Calculated properties

Within PBEsol, anatase-type tin dioxide (lattice fixed to that of ZrO2) (remark: without LO-TO splitting) is found to have an ω_max(Γ) of 732 cm⁻¹. When unstrained SnO2 (rutile, P42/mnm) is measured, the highest zone-centre phonon is 779.5 cm⁻¹ (powder, 80 K, Raman spectroscopy). TaHfC2 [#166] was studied in PBE, where its density of states N(E) averaged over approximately E_F ± 0.2 eV equals 0.274 states/eV per atom and its average band velocity magnitude at E_F equals 7.533 10⁵ m/s. Pd3Ni3GeSi2 [P-6] was studied in r²SCAN (remark: doubtful: it includes the strain energy of another functional's geometry), where its formation energy equals -0.56 eV atom⁻¹. Within rSCAN, Sr2FeNiO6 [#123] (+3.38% [001]/[100] shear strain) (remark: doubtful) is found to have a magnetic moment per atom of 0.44 μ_B/atom. Experiment gives unstrained SrFe0.5Ni0.5O3 (alloy, Pm-3m) a saturation moment per atom of 0.36 μB (5 K, SQUID magnetometry).